PW91 gives CsVBr3 (P63/mmc) (spins alternating (0001) planes) a magnetic moment per atom of 0.0 μ_B/atom. DFT-PBEsol gives cubic tripotassium bismuthide (Fm-3m, #225) a mean atomic volume of 39 Å³/atom. Experiment gives K3Bi (P63/mmc) a volume of 45.17 Å³/atom (diffraction).